Relaxed structures from a DFT study of interstitial Pt in YOF (R-3m)

They can include metastable forms and reference structures, such as a clean host or a free molecule. Learned potentials proposed many of the starting structures, and made any amorphous part.

A periodic cell (F44O44PtY44), relaxed in r2SCAN:
133
Lattice="-1.8981 -1.0959 12.5995 -11.3886 2.1917 -6.2998 3.7962 -10.9587 -6.2998" pbc="T T T"
O -7.596 -8.769 -10.304
O -5.67 -7.688 -8.601
O -7.593 -4.385 -8.372
Y -7.596 -8.819 -8.056
Y -3.779 -8.766 -8.029
Y -5.591 -5.532 -7.995
F -1.893 -9.859 -6.977
F -7.603 -6.883 -6.982
F -3.701 -6.622 -7.039
F -9.75 -3.133 -6.977
Pt -7.592 -4.386 -6.293
F -7.59 -8.87 -5.557
F -3.807 -8.763 -5.61
F 0.025 -8.755 -5.601
F -5.42 -5.616 -5.618
F -1.885 -5.478 -5.6
F -7.567 -1.886 -5.611
F -9.486 1.119 -5.596
Y -5.695 -9.876 -4.561
Y -1.904 -9.873 -4.571
Y 1.897 -9.859 -4.557
Y -7.595 -6.692 -4.6
Y 0.008 -6.575 -4.555
Y -9.593 -3.237 -4.598
Y -5.59 -3.226 -4.601
Y -3.754 -6.597 -4.539
Y -7.586 0.052 -4.538
O -7.59 -4.384 -4.216
O -5.695 -7.691 -3.998
O -1.874 -7.692 -4.009
O 1.929 -7.655 -3.965
O -3.761 -4.366 -3.989
O -9.511 -1.08 -3.994
O -5.656 -1.073 -3.983
O -1.923 -9.874 -2.313
O 1.865 -9.884 -2.308
O -5.692 -9.835 -2.304
O -3.796 -6.577 -2.292
O -0.031 -6.59 -2.299
O -7.597 -6.538 -2.321
O -9.462 -3.313 -2.323
O -5.723 -3.302 -2.328
O -1.919 -3.265 -2.283
O -11.395 -0.038 -2.292
O -7.587 0.002 -2.289
O -3.782 0.002 -2.265
Y -7.59 -4.382 -1.751
Y -0.039 -4.359 -1.754
Y -9.486 -7.668 -1.727
Y -5.697 -7.662 -1.742
Y -1.909 -7.684 -1.732
Y 1.797 -7.732 -1.692
Y -3.802 -4.382 -1.737
Y -9.486 -1.108 -1.738
Y -5.691 -1.099 -1.735
Y -1.89 -1.085 -1.721
F -3.806 -8.756 -0.677
F -0.089 -8.822 -0.741
F -7.586 -8.737 -0.687
F -9.487 -5.476 -0.652
F -5.699 -5.471 -0.7
F -1.911 -5.479 -0.692
F -7.596 -2.199 -0.697
F -3.819 -2.203 -0.69
F 0.015 -2.195 -0.682
F -9.493 1.074 -0.696
F 0.001 -10.958 0.695
F 1.622 -7.808 0.693
F -9.485 -7.663 0.704
F -1.892 -7.675 0.692
F -5.715 -7.645 0.693
F -7.592 -4.386 0.659
F -3.808 -4.387 0.683
F -0.093 -4.34 0.746
F -9.495 -1.126 0.695
F -5.709 -1.103 0.678
F -1.901 -1.1 0.684
Y -7.594 -8.755 1.744
Y -3.79 -8.761 1.737
Y -5.695 -5.479 1.735
Y -1.918 -5.472 1.743
Y -11.383 -2.199 1.749
Y -7.595 -2.193 1.734
Y -3.797 -2.188 1.724
Y -0.015 -2.192 1.735
Y -0.04 -8.792 1.772
Y -9.49 -5.48 1.756
O -1.914 -9.877 2.309
O 1.897 -9.895 2.315
O -5.685 -9.825 2.298
O -3.796 -6.579 2.286
O -0.035 -6.561 2.322
O -7.619 -6.55 2.33
O -9.483 -3.326 2.329
O -5.697 -3.286 2.284
O -1.927 -3.278 2.304
O -11.389 -0.025 2.309
O -7.601 -0.004 2.274
O -3.807 -0.001 2.273
O -3.765 -8.776 4.003
O 0.004 -8.769 4.024
O -5.659 -5.493 3.988
O -1.898 -5.475 4.021
O -11.385 -2.168 4.001
O -7.589 -2.155 3.989
O -3.779 -2.177 3.998
Y -5.654 -3.262 4.535
Y -1.895 -9.867 4.584
Y -3.776 -6.582 4.565
Y 0.002 -6.574 4.573
Y -1.903 -3.293 4.57
Y -9.485 -3.172 4.608
Y -11.385 0.014 4.566
Y -7.596 0.018 4.557
Y -3.815 -0.008 4.558
F 0.017 -10.952 5.631
F -1.885 -7.667 5.626
F -3.799 -4.378 5.615
F 0.022 -4.408 5.612
F -7.328 -4.235 5.608
F -5.692 -1.095 5.612
F -1.901 -1.098 5.616
F -9.493 -0.992 5.564
F 0.007 -6.582 7.006
F -1.885 -3.296 6.983
F -5.605 -3.235 7.046
F -7.588 0.003 6.989
Y -3.783 -4.369 8.04
Y -5.674 -1.087 8.048
Y -1.893 -1.113 8.048
O -1.896 -5.477 8.598
O -3.77 -2.18 8.619
O -1.888 -1.09 10.331

A periodic cell (F44O44PtY44, charge +1, atomic moments summing to 1 μB), relaxed in r2SCAN:
133
Lattice="-1.8981 -1.0959 12.5995 -11.3886 2.1917 -6.2998 3.7962 -10.9587 -6.2998" pbc="T T T"
O -7.598 -8.767 -10.31
O -5.672 -7.695 -8.61
O -7.591 -4.389 -8.38
Y -7.597 -8.808 -8.05
Y -5.57 -5.551 -8.06
Y -3.775 -8.776 -8.032
F -1.89 -9.863 -6.98
F -7.599 -6.791 -6.976
F -3.734 -6.607 -7.021
F -9.651 -3.193 -6.964
Pt -7.592 -4.385 -6.299
F -7.593 -8.842 -5.577
F -3.801 -8.766 -5.616
F 0.017 -8.756 -5.603
F -5.529 -5.569 -5.635
F -1.891 -5.478 -5.609
F -7.582 -1.977 -5.621
F -9.491 1.11 -5.607
Y -1.903 -9.868 -4.57
Y 1.891 -9.875 -4.575
Y -3.769 -6.591 -4.553
Y -0.006 -6.572 -4.57
Y -7.598 -6.717 -4.547
Y -9.614 -3.217 -4.539
Y -5.571 -3.207 -4.546
Y -7.587 0.041 -4.548
O -7.593 -4.38 -4.217
O -5.692 -7.691 -3.996
O -1.89 -7.681 -4.011
O 1.924 -7.659 -3.985
O -3.767 -4.372 -3.993
O -9.512 -1.073 -3.988
O -5.664 -1.068 -3.984
O -1.914 -9.866 -2.308
O 1.869 -9.891 -2.314
O -5.695 -9.844 -2.298
O -3.801 -6.574 -2.293
O -0.028 -6.586 -2.304
O -7.599 -6.54 -2.31
O -9.464 -3.308 -2.307
O -5.72 -3.299 -2.314
O -1.906 -3.278 -2.286
O -11.394 -0.022 -2.29
O -7.586 0 -2.288
O -3.784 0.005 -2.274
Y 1.776 -7.752 -1.753
Y -9.501 -7.676 -1.722
Y -5.69 -7.67 -1.729
Y -1.917 -7.68 -1.734
Y -7.589 -4.381 -1.722
Y -3.789 -4.387 -1.728
Y -0.026 -4.368 -1.745
Y -9.487 -1.09 -1.725
Y -5.686 -1.084 -1.723
Y -1.893 -1.092 -1.728
F -3.805 -8.755 -0.68
F -0.064 -8.809 -0.722
F -7.593 -8.742 -0.691
F -9.488 -5.477 -0.656
F -5.699 -5.472 -0.694
F -1.905 -5.481 -0.689
F -7.592 -2.197 -0.694
F -3.812 -2.203 -0.695
F 0.006 -2.193 -0.682
F -9.49 1.081 -0.691
F 0.002 -10.96 0.691
F 1.713 -7.763 0.677
F -9.491 -7.666 0.695
F -5.712 -7.654 0.693
F -1.894 -7.673 0.69
F -7.594 -4.386 0.659
F -3.804 -4.387 0.682
F -0.061 -4.353 0.723
F -9.49 -1.122 0.693
F -5.704 -1.102 0.678
F -1.905 -1.096 0.681
Y -7.595 -8.773 1.727
Y -3.791 -8.764 1.737
Y -9.493 -5.482 1.724
Y -5.684 -5.476 1.723
Y -1.922 -5.474 1.74
Y -11.392 -2.193 1.731
Y -7.582 -2.187 1.724
Y -3.797 -2.189 1.725
Y -0.02 -2.184 1.734
Y -9.486 1.076 1.738
Y -0.03 -8.783 1.758
O -1.905 -9.867 2.305
O 1.89 -9.893 2.314
O -5.688 -9.841 2.292
O -7.619 -6.555 2.309
O -3.796 -6.578 2.285
O -0.031 -6.564 2.319
O -9.483 -3.324 2.312
O -5.697 -3.29 2.281
O -1.917 -3.281 2.297
O -11.387 -0.018 2.299
O -7.595 -0.003 2.278
O -3.807 -0.005 2.276
O -3.776 -8.774 4.004
O 0.003 -8.765 4.021
O -5.663 -5.491 3.984
O -1.898 -5.477 4.017
O -11.39 -2.171 3.997
O -7.584 -2.161 3.987
O -3.789 -2.188 3.997
Y -5.664 -3.272 4.544
Y -9.484 -3.146 4.549
Y -1.896 -9.866 4.577
Y -3.772 -6.581 4.562
Y -0.01 -6.578 4.579
Y -1.903 -3.291 4.565
Y -11.393 0.019 4.564
Y -7.59 0.023 4.56
Y -3.818 -0.018 4.557
F 0.01 -10.953 5.624
F -1.889 -7.669 5.62
F -3.8 -4.382 5.612
F 0.018 -4.4 5.608
F -7.41 -4.288 5.624
F -5.696 -1.095 5.61
F -1.903 -1.1 5.612
F -9.49 -1.021 5.578
F 0.005 -6.582 6.995
F -1.888 -3.299 6.981
F -5.63 -3.247 7.023
F -7.587 0.005 6.989
Y -3.777 -4.375 8.036
Y -5.672 -1.078 8.044
Y -1.9 -1.119 8.041
O -1.893 -5.481 8.594
O -3.779 -2.189 8.609
O -1.895 -1.093 10.323

A periodic cell (F44O44PtY44, charge +3, atomic moments summing to 1 μB), relaxed in r2SCAN:
133
Lattice="-1.8981 -1.0959 12.5995 -11.3886 2.1917 -6.2998 3.7962 -10.9587 -6.2998" pbc="T T T"
O -7.578 -8.761 -10.291
O -5.697 -7.661 -8.6
O -7.606 -4.389 -8.608
Y -5.706 -5.486 -8.066
Y -7.583 -8.759 -8.027
Y -3.822 -8.721 -8.045
F -1.849 -9.848 -7.017
F -3.803 -6.568 -6.987
F -9.49 -3.288 -6.983
F -7.556 -6.558 -6.95
F -7.608 -8.76 -5.584
F 0.006 -8.774 -5.612
F -3.768 -8.745 -5.619
F -9.471 -5.469 -5.581
F -1.947 -5.494 -5.582
F -5.628 -5.442 -5.572
F -7.631 -2.17 -5.636
F -9.49 1.097 -5.617
Y -5.83 -3.288 -4.774
Y -5.683 -9.863 -4.585
Y -7.59 -6.576 -4.563
Y -3.79 -6.626 -4.574
Y 0.026 -6.621 -4.555
Y -9.523 -3.28 -4.553
Y -7.646 0.037 -4.578
Y -1.881 -9.855 -4.543
Y 1.91 -9.856 -4.534
O -5.697 -1.088 -4.059
O -5.682 -7.665 -4.021
O -1.901 -7.668 -4
O 1.901 -7.682 -3.999
O -7.567 -4.349 -3.976
O -3.775 -4.101 -3.979
O -9.49 -1.095 -3.993
Pt -3.796 -2.192 -3.15
O 1.916 -9.856 -2.276
O -5.7 -9.847 -2.309
O -1.885 -9.848 -2.301
O -7.6 -6.57 -2.296
O 0.013 -6.592 -2.28
O -3.786 -6.536 -2.32
O -9.501 -3.293 -2.277
O -5.461 -3.124 -2.323
O -3.818 -0.282 -2.32
O -11.387 0.003 -2.277
O -7.628 0.03 -2.284
O -1.896 -3.295 -2.24
Y -9.493 -7.67 -1.737
Y -5.704 -7.681 -1.745
Y -1.875 -7.695 -1.725
Y 1.915 -7.675 -1.718
Y -7.646 -4.41 -1.723
Y 0.053 -4.42 -1.721
Y -9.528 -1.093 -1.725
Y -5.857 -0.995 -1.576
Y -3.735 -4.503 -1.523
Y -1.763 -1.095 -1.525
F -7.612 -8.777 -0.718
F -3.799 -8.736 -0.712
F -9.474 -5.487 -0.715
F -1.866 -5.514 -0.656
F -5.706 -5.409 -0.735
F -7.569 -2.239 -0.725
F 0.039 -2.213 -0.663
F -9.492 1.116 -0.674
F 0.01 -8.798 -0.648
F -3.725 -2.234 -0.47
F -5.704 -7.64 0.648
F 0.012 -11.03 0.735
F -9.527 -7.689 0.65
F -1.896 -7.702 0.712
F -3.786 -4.465 0.741
F -7.603 -4.39 0.669
F 0.004 -4.394 0.697
F -9.466 -1.106 0.666
F -5.729 -1.06 0.697
F -1.827 -1.069 0.742
Y -7.609 -8.762 1.718
Y 0.009 -8.757 1.745
Y -3.82 -8.743 1.726
Y -9.5 -5.487 1.727
Y -5.718 -5.485 1.744
Y -11.351 -2.195 1.725
Y -7.597 -2.197 1.743
Y -1.887 -5.497 1.774
Y -3.788 -2.193 1.783
Y 0.01 -2.193 1.77
O -1.908 -9.902 2.321
O 1.906 -9.868 2.296
O -5.707 -9.846 2.28
O -7.611 -6.582 2.276
O -3.809 -6.59 2.301
O 0.005 -6.59 2.31
O -9.492 -3.291 2.277
O -5.695 -3.283 2.256
O -1.892 -3.294 2.306
O -11.378 0.005 2.278
O -7.593 0.013 2.279
O -3.783 -0.004 2.302
O -3.794 -8.77 4
O -0.013 -8.773 4.021
O -5.708 -5.476 3.998
O -1.898 -5.492 4.021
O -11.389 -2.193 3.993
O -7.599 -2.185 3.994
O -3.796 -2.196 4.045
Y -3.813 -6.583 4.543
Y -9.501 -3.287 4.53
Y -5.703 -3.286 4.517
Y -7.604 0.018 4.525
Y -1.905 -9.811 4.575
Y -0.012 -6.574 4.585
Y -1.894 -3.282 4.557
Y -11.356 -0.007 4.553
Y -3.773 0.006 4.556
F -0.067 -10.996 5.572
F -1.927 -7.694 5.618
F -7.664 -4.41 5.558
F -3.762 -4.42 5.604
F -0.024 -4.373 5.634
F -9.495 -1.085 5.601
F -1.887 -1.088 5.63
F -5.706 -1.013 5.559
F -5.768 -3.245 6.77
F 0 -6.595 6.973
F -1.921 -3.24 7.023
F -7.625 0.035 6.956
Y -5.756 -0.976 7.823
Y -3.633 -4.483 7.875
Y -1.845 -1.069 8.023
O -1.863 -5.508 8.584
O -4.029 -2.355 8.622
O -1.923 -1.13 10.276

A periodic cell (F22O22PtY22, charge +1, atomic moments summing to 1 μB), relaxed in r2SCAN:
67
Lattice="7.5924 -6.5752 0 -7.5924 -2.1917 6.2998 -1.8981 -7.6711 -6.2998" pbc="T T T"
F 1.891 -11.838 -5.632
F 0.02 -8.76 -5.592
Y 3.907 -13.083 -4.557
Y 1.901 -9.836 -4.554
Y -1.896 -9.859 -4.547
O -0.024 -10.947 -3.991
O 3.817 -10.946 -3.989
O -1.878 -7.654 -3.999
O 1.936 -7.635 -3.977
O 0.04 -13.165 -2.316
O -1.919 -9.862 -2.299
O 1.877 -9.881 -2.306
O 5.717 -9.882 -2.306
O -5.697 -9.801 -2.321
O -3.838 -6.618 -2.321
O -0.021 -6.598 -2.296
O 3.802 -6.59 -2.075
Y -0.011 -10.968 -1.728
Y 3.792 -10.993 -1.742
Y -3.79 -10.939 -1.736
Y -5.703 -7.67 -1.712
Y -1.914 -7.68 -1.729
Y 1.784 -7.745 -1.74
Y 5.805 -7.748 -1.748
Y -0.003 -4.394 -1.749
F -1.885 -12.059 -0.7
F -5.69 -11.955 -0.732
F 1.889 -12.049 -0.686
F 3.808 -8.992 -0.662
F -7.603 -8.767 -0.687
F -0.071 -8.815 -0.727
F -1.921 -5.496 -0.704
F 1.742 -5.398 -0.656
F 0.068 -2.223 -0.72
F -3.797 -8.765 -0.645
Pt 3.795 -6.58 0.001
F -5.695 -7.678 0.648
F -1.829 -14.204 0.729
F -3.789 -10.97 0.69
F -0.013 -10.959 0.703
F 1.71 -7.787 0.665
F 5.853 -7.752 0.659
F -1.888 -7.679 0.692
F -3.802 -4.49 0.736
F -0.069 -4.359 0.722
Y -1.888 -12.051 1.73
Y 3.784 -8.901 1.749
Y -7.578 -8.764 1.732
Y -3.789 -8.774 1.717
Y -0.02 -8.783 1.745
Y -5.702 -5.505 1.74
Y -1.907 -5.499 1.734
Y 1.786 -5.41 1.752
O 3.788 -6.568 2.076
O -1.939 -9.855 2.32
O 1.895 -9.897 2.304
O -7.574 -6.583 2.301
O -3.794 -6.644 2.326
O -0.019 -6.571 2.314
O -1.918 -3.306 2.306
O 0.017 -8.778 3.991
O -5.676 -5.466 3.996
O -1.896 -5.451 3.999
Y 0.018 -6.566 4.56
Y -3.785 -6.447 4.555
Y -5.686 -3.274 4.568
F -1.716 -7.558 5.638

A periodic cell (F22O22PtY22, charge +4), relaxed in HSE06:
67
Lattice="7.5924 -6.5752 0 -7.5924 -2.1917 6.2998 -1.8981 -7.6711 -6.2998" pbc="T T T"
F 0.009 -8.702 -5.597
Y 1.774 -9.92 -4.81
Y 3.765 -13.172 -4.517
Y -1.905 -9.866 -4.527
O 0.041 -10.916 -3.97
O 3.783 -10.613 -3.995
O 2.179 -7.832 -3.994
O -1.896 -7.641 -3.981
Pt 3.787 -8.761 -3.142
O -0.013 -13.129 -2.308
O -1.897 -9.859 -2.295
O 2.185 -9.691 -2.283
O 5.397 -9.691 -2.287
O 3.79 -6.908 -2.287
O 0.053 -6.572 -2.32
O -3.811 -6.504 -2.314
O -5.721 -9.859 -2.246
Y -0.035 -10.966 -1.758
Y -3.809 -10.945 -1.795
Y -5.75 -7.672 -1.759
Y -1.893 -7.675 -1.774
Y 0.043 -4.392 -1.723
Y 3.787 -11.089 -1.468
Y 1.78 -7.599 -1.488
Y 5.799 -7.601 -1.474
F -1.825 -12.081 -0.75
F -3.803 -8.638 -0.761
F 1.833 -12 -0.673
F 0.027 -8.812 -0.723
F -7.669 -8.737 -0.686
F 1.968 -5.462 -0.707
F -1.85 -5.446 -0.707
F -0.025 -2.239 -0.686
F 3.8 -8.766 -0.408
F -3.819 -10.949 0.422
F -1.99 -14.252 0.724
F -0.049 -10.899 0.734
F -5.764 -7.695 0.724
F -1.855 -7.716 0.687
F 0.053 -4.398 0.701
F 3.852 -4.381 0.734
F 1.804 -7.635 0.764
F 5.767 -7.587 0.773
F -3.812 -4.501 0.776
Y -1.803 -12.112 1.499
Y -3.808 -8.625 1.483
Y -7.663 -8.744 1.735
Y 3.785 -8.769 1.809
Y 0.014 -8.747 1.771
Y -5.719 -5.464 1.788
Y -1.865 -5.466 1.773
Y 1.89 -5.474 1.782
O -2.205 -10.022 2.299
O 1.875 -9.857 2.31
O -7.668 -6.562 2.331
O -3.803 -6.635 2.329
O -0.009 -6.584 2.32
O 3.792 -6.577 2.312
O -1.894 -3.278 2.26
O -0.061 -8.797 3.984
O -5.72 -5.499 3.996
O -1.917 -5.465 4.002
Y -0.014 -6.569 4.53
Y -3.786 -6.542 4.532
Y -5.708 -3.273 4.541
F -3.891 -4.456 5.541
F -1.973 -7.661 5.581

A periodic cell (F22O22PtY22, charge +3, net moment 1 μB), relaxed in HSE06:
67
Lattice="7.5924 -6.5752 0 -7.5924 -2.1917 6.2998 -1.8981 -7.6711 -6.2998" pbc="T T T"
F 1.961 -12.022 -5.557
F -0.032 -8.743 -5.632
Y 1.771 -9.862 -4.772
Y 3.774 -13.161 -4.528
Y -1.91 -9.862 -4.529
O 1.913 -7.672 -4.064
O 0.035 -10.916 -3.97
O 3.809 -10.641 -3.966
O -1.898 -7.652 -3.978
Pt 3.785 -8.761 -3.143
O -0.017 -13.127 -2.305
O -5.713 -9.851 -2.255
O -1.903 -9.869 -2.29
O 2.144 -9.675 -2.317
O 3.762 -6.881 -2.32
O -3.812 -6.505 -2.321
O -0.012 -6.545 -2.277
O 5.658 -9.85 -2.221
Y -0.027 -10.96 -1.754
Y -3.809 -10.949 -1.781
Y -5.74 -7.66 -1.76
Y -1.911 -7.675 -1.762
Y 0.005 -4.365 -1.727
Y 1.748 -7.577 -1.557
Y 3.836 -11.06 -1.507
Y 5.8 -7.66 -1.513
F -3.803 -8.651 -0.755
F -1.834 -12.071 -0.713
F 1.851 -11.953 -0.709
F 0.014 -8.809 -0.725
F -7.656 -8.739 -0.686
F 1.979 -5.459 -0.696
F 0.011 -2.204 -0.654
F -1.891 -5.525 -0.633
F 3.852 -8.795 -0.439
F -3.872 -10.919 0.453
F -5.723 -7.613 0.647
F -2 -14.255 0.711
F -0.036 -10.904 0.739
F -1.873 -7.761 0.724
F 1.813 -7.643 0.728
F 0.042 -4.399 0.7
F 5.759 -7.595 0.766
F -3.811 -4.487 0.769
Y -3.858 -8.654 1.522
Y -1.769 -12.136 1.571
Y -7.619 -8.774 1.742
Y 0.006 -8.753 1.768
Y 3.787 -8.765 1.795
Y -5.703 -5.463 1.777
Y -1.874 -5.478 1.775
Y 1.891 -5.469 1.771
O -2.166 -10.038 2.332
O 1.881 -9.845 2.305
O -7.601 -6.593 2.291
O -3.802 -6.634 2.336
O -0.004 -6.586 2.32
O 3.789 -6.569 2.299
O -1.901 -3.287 2.269
O -0.056 -8.797 3.984
O -5.716 -5.487 3.992
O -1.912 -5.473 4.015
Y -3.795 -6.553 4.542
Y -0.014 -6.573 4.543
Y -5.704 -3.276 4.543
F -3.883 -4.448 5.548
F -1.982 -7.692 5.571

A periodic cell (F22O22PtY22, charge +2), relaxed in HSE06:
67
Lattice="7.5924 -6.5752 0 -7.5924 -2.1917 6.2998 -1.8981 -7.6711 -6.2998" pbc="T T T"
F -0.047 -8.753 -5.653
F 1.99 -11.986 -5.55
Y 1.788 -9.773 -4.739
Y 3.779 -13.143 -4.534
Y -1.898 -9.858 -4.529
O 0.05 -10.907 -3.973
O -1.92 -7.661 -3.974
O 3.859 -10.649 -3.936
Pt 3.806 -8.758 -3.141
O 2.129 -9.647 -2.361
O -0.002 -13.12 -2.303
O -1.889 -9.875 -2.289
O -5.687 -9.836 -2.261
O 3.751 -6.864 -2.348
O -3.8 -6.496 -2.328
O -0.053 -6.537 -2.256
O 5.87 -9.977 -2.151
Y -3.786 -10.95 -1.77
Y 0.001 -10.95 -1.753
Y -5.708 -7.638 -1.761
Y -1.915 -7.674 -1.749
Y 0.093 -4.386 -1.703
Y 1.736 -7.566 -1.645
Y 3.929 -11.019 -1.541
Y 5.824 -7.742 -1.547
F -3.787 -8.654 -0.758
F -1.82 -12.055 -0.676
F 1.888 -11.894 -0.742
F 0.022 -8.807 -0.732
F -7.635 -8.724 -0.688
F 2.028 -5.469 -0.684
F -1.91 -5.599 -0.568
F 0.066 -2.188 -0.634
F 3.923 -8.833 -0.447
F -3.902 -10.873 0.462
F -5.661 -7.532 0.581
F -2.009 -14.238 0.701
F -0.003 -10.9 0.748
F 1.839 -7.652 0.69
F 0.062 -4.408 0.703
F -1.868 -7.812 0.757
F 5.767 -7.605 0.761
F -3.785 -4.478 0.771
Y -3.909 -8.687 1.555
Y -1.716 -12.141 1.663
Y -7.665 -8.747 1.717
Y 0.021 -8.758 1.767
Y 3.807 -8.759 1.786
Y -5.657 -5.459 1.763
Y -1.864 -5.494 1.775
Y 1.913 -5.46 1.767
O -5.85 -9.731 2.163
O 1.91 -9.833 2.303
O -7.518 -6.595 2.27
O -3.772 -6.636 2.342
O 0.022 -6.588 2.318
O 3.799 -6.559 2.288
O -1.885 -3.297 2.276
O -2.111 -10.059 2.376
O -0.028 -8.802 3.986
O -5.652 -5.472 3.989
O -1.881 -5.478 4.027
Y -3.759 -6.565 4.549
Y 0.005 -6.577 4.548
Y -5.674 -3.275 4.543
F -1.963 -7.725 5.56
F -3.849 -4.432 5.554

A periodic cell (F22O22PtY22, charge +1, net moment 1 μB), relaxed in HSE06 with forces of up to 0.15 eV/Å left:
67
Lattice="7.5924 -6.5752 0 -7.5924 -2.1917 6.2998 -1.8981 -7.6711 -6.2998" pbc="T T T"
F 0.012 -8.542 -5.646
Y 3.793 -13.147 -4.543
Y -2.017 -9.794 -4.544
Y 2.008 -9.796 -4.546
O -0.009 -10.95 -4.242
O 3.812 -10.939 -3.995
O -1.926 -7.665 -3.989
O 1.923 -7.663 -3.978
O 0 -13.084 -2.328
O -1.867 -9.88 -2.322
O 1.857 -9.9 -2.321
O 5.676 -9.886 -2.307
O -5.7 -9.838 -2.303
O -3.821 -6.573 -2.306
O -0.029 -6.587 -2.325
Y 5.693 -7.678 -1.76
Y -0.114 -4.454 -1.757
Y -3.788 -10.954 -1.747
Y -0.011 -10.954 -1.733
Y 3.784 -10.969 -1.741
Y -5.691 -7.656 -1.744
Y -1.912 -7.677 -1.741
Y 1.893 -7.693 -1.748
F -7.595 -8.665 -0.754
F -1.914 -12.056 -0.695
F -5.512 -11.963 -0.662
F -3.781 -8.776 -0.712
F 3.771 -8.779 -0.72
F -0.01 -8.75 -0.698
F 1.887 -5.712 -0.653
F -1.964 -5.53 -0.742
F -0.159 -2.091 -0.656
F 1.899 -12.058 -0.641
Pt 1.895 -3.292 0.001
F -0.004 -10.959 0.637
F -1.878 -14.237 0.716
F -3.735 -10.914 0.738
F -5.689 -7.693 0.693
F -1.918 -7.667 0.71
F 5.615 -7.646 0.733
F -0.194 -4.471 0.655
F 3.957 -4.478 0.651
F -3.784 -4.386 0.691
F 1.895 -7.78 0.754
Y -1.889 -12.048 1.738
Y -7.591 -8.75 1.744
Y -3.786 -8.765 1.738
Y -0.008 -8.787 1.741
Y 3.783 -8.782 1.747
Y -5.689 -5.489 1.726
Y -1.912 -5.488 1.745
Y 1.891 -5.613 1.757
O -1.878 -9.87 2.302
O 1.893 -9.937 2.327
O -3.833 -6.562 2.319
O 0.001 -6.602 2.299
O 3.773 -6.593 2.317
O -7.555 -6.542 2.317
O -1.921 -3.277 2.321
O -3.772 -8.777 3.985
O 0.019 -8.752 3.978
O -1.882 -5.495 3.978
O -5.691 -5.496 4.244
Y -3.684 -6.649 4.541
Y -5.691 -3.16 4.542
Y 0.008 -6.565 4.551
F -1.823 -7.704 5.565

A periodic cell (F22O22PtY22), relaxed in HSE06 with forces of up to 0.13 eV/Å left:
67
Lattice="7.5924 -6.5752 0 -7.5924 -2.1917 6.2998 -1.8981 -7.6711 -6.2998" pbc="T T T"
F 0.021 -8.44 -5.635
Y -1.995 -9.811 -4.606
Y 1.996 -9.818 -4.61
Y 3.809 -13.166 -4.534
O -0.007 -10.952 -4.24
O 3.823 -10.94 -3.996
O -1.912 -7.672 -3.989
O 1.928 -7.668 -3.985
O -0.005 -13.075 -2.352
O -1.851 -9.876 -2.346
O 1.858 -9.92 -2.347
O 5.669 -9.885 -2.303
O -5.704 -9.83 -2.298
O -3.827 -6.584 -2.312
O -0.03 -6.58 -2.316
Y -0.007 -10.957 -1.765
Y 3.781 -10.97 -1.753
Y -3.763 -10.936 -1.767
Y -5.71 -7.652 -1.758
Y -1.907 -7.684 -1.75
Y 1.892 -7.723 -1.771
Y 5.678 -7.66 -1.771
Y -0.101 -4.431 -1.692
F -7.597 -8.629 -0.769
F -1.996 -5.547 -0.765
F -1.906 -12.052 -0.702
F -5.424 -11.904 -0.686
F -3.776 -8.774 -0.714
F -0.01 -8.756 -0.705
F 3.763 -8.787 -0.726
F 1.888 -5.814 -0.667
F -0.259 -2.03 -0.676
F 1.895 -12.062 -0.643
Pt 1.894 -3.292 0.008
F 0 -10.957 0.638
F -1.869 -14.229 0.724
F -5.69 -7.687 0.699
F -1.923 -7.668 0.713
F -0.296 -4.521 0.675
F 4.067 -4.529 0.667
F -3.792 -4.391 0.697
F -3.705 -10.902 0.757
F 1.894 -7.817 0.768
F 5.584 -7.634 0.756
Y -3.789 -8.76 1.746
Y 1.888 -5.59 1.698
Y -1.885 -12.046 1.751
Y 0.01 -8.791 1.753
Y 3.775 -8.782 1.765
Y -7.589 -8.724 1.767
Y -5.694 -5.484 1.754
Y -1.94 -5.506 1.767
O -1.871 -9.86 2.307
O -3.854 -6.567 2.342
O 0.002 -6.606 2.292
O 3.755 -6.592 2.317
O -7.554 -6.524 2.343
O -1.924 -3.274 2.32
O 1.899 -9.947 2.352
O -3.784 -8.77 3.985
O 0.037 -8.75 3.972
O -1.882 -5.499 3.983
O -5.694 -5.495 4.253
Y 0.014 -6.566 4.532
Y -3.709 -6.635 4.605
Y -5.689 -3.186 4.601
F -1.79 -7.72 5.543

A periodic cell (F22O22PtY22, charge +4), relaxed in DD-RSH-CAM:
67
Lattice="7.5924 -6.5752 0 -7.5924 -2.1917 6.2998 -1.8981 -7.6711 -6.2998" pbc="T T T"
F 0.01 -8.697 -5.592
Y 1.777 -9.913 -4.813
Y 3.765 -13.184 -4.525
Y -1.903 -9.868 -4.529
O 0.043 -10.915 -3.959
O 3.781 -10.589 -4.012
O 2.199 -7.842 -4.005
O -1.896 -7.643 -3.977
Pt 3.787 -8.761 -3.14
O -0.014 -13.132 -2.312
O -1.899 -9.857 -2.298
O 2.205 -9.681 -2.27
O 5.376 -9.682 -2.277
O 3.792 -6.932 -2.272
O 0.059 -6.576 -2.329
O -3.812 -6.5 -2.327
O -5.724 -9.858 -2.243
Y -3.81 -10.942 -1.797
Y -5.748 -7.67 -1.756
Y -1.894 -7.67 -1.772
Y -0.046 -10.973 -1.748
Y 0.058 -4.402 -1.715
Y 3.788 -11.084 -1.462
Y 1.789 -7.604 -1.482
Y 5.794 -7.609 -1.471
F -1.821 -12.087 -0.75
F -3.803 -8.624 -0.763
F 1.831 -11.995 -0.677
F 0.031 -8.814 -0.731
F -7.675 -8.735 -0.691
F 1.975 -5.463 -0.712
F -1.846 -5.443 -0.713
F -0.028 -2.245 -0.691
F 3.801 -8.771 -0.386
F -3.821 -10.944 0.401
F -1.997 -14.251 0.729
F -0.053 -10.897 0.741
F -5.768 -7.698 0.729
F -1.852 -7.721 0.691
F 0.059 -4.401 0.705
F 3.857 -4.377 0.741
F 1.799 -7.629 0.764
F 5.776 -7.585 0.772
F -3.812 -4.515 0.778
Y -1.81 -12.108 1.494
Y -3.809 -8.629 1.477
Y -7.676 -8.733 1.726
Y 3.787 -8.772 1.811
Y 0.025 -8.741 1.762
Y -5.72 -5.469 1.786
Y -1.866 -5.468 1.77
Y 1.892 -5.471 1.781
O -2.226 -10.032 2.286
O 1.877 -9.858 2.313
O -7.673 -6.56 2.341
O -3.802 -6.639 2.341
O -0.007 -6.582 2.325
O 3.792 -6.58 2.315
O -1.892 -3.281 2.258
O -0.064 -8.798 3.972
O -5.719 -5.497 3.991
O -1.917 -5.463 3.999
Y -0.016 -6.57 4.531
Y -3.787 -6.531 4.539
Y -5.712 -3.271 4.544
F -3.9 -4.457 5.543
F -1.978 -7.665 5.573
